Calculated properties

[MACE-MPA-0 (machine-learned potential)] rock-salt BaTe, uniaxial strain ε = +2.4% along [001]: volume = 45.2 Å³/atom; vs experiment: unstrained BaTe (Fm-3m): volume = 42.62 Å³/atom (diffraction)
[PBE] Nb3Ta (#223) (remark: doubtful): DOS within ~0.2 eV of EF = 1.308 states/eV per atom
[SevenNet-0 (machine-learned potential)] FeNiB2 (Pmn21), -2% biaxial strain in the (001) plane: E(ε) − E(0) = 6.117 meV atom⁻¹, mean in-plane stress (negative in compression) = -6.317 GPa
[PBE] OsHf (#221), +2% biaxial strain parallel to (111) (remark: without LO-TO splitting): highest-frequency Γ mode without LO–TO splitting = 154 cm^-1